DFT (PBEsol) gives hexagonal diamond silicon (at 2 GPa) a change in cell volume of -2.019 %.
PBE+D3 gives Al3InP4 [P-43m, #215] (remark: doubtful: it includes the strain energy of another functional's geometry) a formation energy referenced to the F-43m phases of InP and AlP of -34.63 meV per atom.
GLLB-SC predicts that InAlP2 [P-4m2, #115] has a conduction-band effective mass of 0.31 m₀.
PET-OMat-S (machine-learned potential) gives sphalerite (zinc sulphide) (+3% biaxial strain in the (001) plane) a direction-averaged lattice contribution to the thermal conductivity at 300 K of 23.59 W m⁻¹ K⁻¹, a κ_ph(300 K) perpendicular to the c axis of 23.40 W m⁻¹ K⁻¹, a phonon thermal conductivity along the c-axis at 300 K of 23.96 W m⁻¹ K⁻¹ and a lattice thermal conductivity (κ_xx + κ_yy + κ_zz)/3 at 300 K with one isotope per element of 24.95 W m⁻¹ K⁻¹. Experimentally, ZnS (cubic, F-43m) has a thermal conductivity of 27 W/(m K) (single crystal, undoped). Experimentally, unstrained ZnS (cubic, F-43m) has a thermal conductivity of 0.27 W/(cm K) (300 K). Experimentally, unstrained ZnS (zincblende, F-43m) has a thermal conductivity of 0.26 W/(cm K), or 26 W/(m K) (300 K).
r2SCAN meta-GGA predicts that AgAlS2 [P3m1] has a calculated energy band gap of 2.32 eV. In experiments on AgAlS2 (I-42d), the band gap is 3.13 eV (single crystal, room-temperature gap).
DFT (PBEsol) gives AlBN2 [R3m, #160] (+1.5% biaxial strain in the (0001) plane) a shear sound speed (polycrystalline) of 6.348 km s⁻¹ and a Debye characteristic temperature from elastic data of 1034 K.
BLYP+D3(BJ) predicts that hexagonal sodium antimonide [P6_3/mmc, #194] has an atomic volume of 26.1 Å3/atom. In experiments on it, the volume is 29.48 Å³/atom (diffraction).
DFT (PBEsol) gives YTiN2 [P4/mmm, #123] a bulk modulus B_0 of 214 GPa.
r²SCAN+rVV10 predicts that B4P3N [Cm, #8] (remark: doubtful: it includes the strain energy of another functional's geometry) has a formation energy referenced to the P63mc phases of BN and BP of 375.4 meV per atom.
DFT (PBE) gives Al2PSb [P-4m2, #115] (at 4 GPa) (remark: doubtful) a conduction-band effective mass of 0.26 m₀.
DFT (PBEsol) predicts that TaB [Cmcm] has a calculated energy band gap of 0.00 eV. Experiment gives it a band gap of 0 eV (a metal, no gap).
DFT (PBEsol) predicts that marcasite-type iron diselenide (-1% uniaxial strain along [001]) has a strain energy per atom of 1.135 meV per atom and a uniaxial stress (tension positive) of -2.211 GPa.
DFT (PBEsol) gives PbTiO3 (PTO) [P4mm, #99] (+1.5% biaxial strain in the (001) plane) a relative change in the (001) interplanar spacing of -3.298 %.
SevenNet-l3i5 (machine-learned potential) predicts that antiperovskite Ni3CdN (+3% biaxial strain in the (001) plane) has an atomic volume of 11.8 Å3/atom. Experiment gives unstrained Ni3CdN (Pm-3m) a volume of 11.40 Å³/atom (diffraction).
DFT (PBE) predicts that CaPd2As2 [I4/mmm, #139] (on the lattice of SrPd2As2) has an electronic density of states near the Fermi level (within about 0.2 eV) of 0.397 states/eV per atom.
r2SCAN meta-GGA predicts that beta′-CuZn (+1% biaxial strain in the (111) plane) (remark: without LO-TO splitting) has a highest-frequency Γ mode without LO–TO splitting of 212 1/cm.
GW (G₀W₀@PBE) predicts that CsBr [Fm-3m] (on the lattice of CsI) has a calculated minimum direct band gap of 6.682 eV. Experimentally, unstrained CsBr (Pm-3m) has a band gap of 7.5 eV (mean value).
DFT (PBE) predicts that AlBP2 [P-4m2] (-1.5% biaxial strain in the (110) plane) has a wavenumber of the lowest-lying optical phonon at the Brillouin zone centre (negative if imaginary) of 185.2 1/cm.
WC predicts that CdPb3 [Pm-3m, #221] (remark: doubtful) has an electronic density of states near the Fermi level (within about 0.4 eV) of 0.508 states/eV per atom.
DFT (PBEsol) gives ScYAlN3 [P3m1, #156] (remark: doubtful: the gap is so narrow that the bands may be inverted) a conduction-band effective mass of 0.27 m₀.
PET-OMat-S (machine-learned potential) gives TaNb [Pm-3m] an atomic volume of 18.3 Å3/atom.
DFT (PBEsol) gives ilmenite-type magnesium metagermanate an atomic volume of 9.8 Å3/atom. When it is measured, the volume is 9.67 Å³/atom (diffraction).
PET-OMAD-S (machine-learned potential) gives LuTiRu2 [Fm-3m] a formation energy from the elements of -0.48 eV/atom.
DFT (PBEsol) gives tetragonal SiS2 [I-42d] (on the lattice of GeS2) a calculated minimum direct band gap of 3.154 eV.